Simulation summary

formula	symmetry	case	theory	result	expt.
ordered Sn0.5Ge0.5	#216	-	AM05	volume per atom 28.9 Å³ per atom	-
Co2NiPtTi2W2	#65	+1% biaxial strain in the (001) plane	HSE	calculated electronic band gap 0.00 eV	-
C5H4F2OS2	C2/c	+1.5% biaxial strain in the (100) plane	r2SCAN+D3(BJ)	strain energy per atom 0.470 meV per atom; average in-plane stress (σ_xx + σ_yy)/2 (tensile > 0) 0.367 GPa	-
L21 Co2GaMn	-	-	LAK	total magnetic moment per atom 1.32 Bohr magnetons per atom	saturation moment per atom = 1.012 μB (L21 full Heusler (Cu2MnAl type), magnetometry)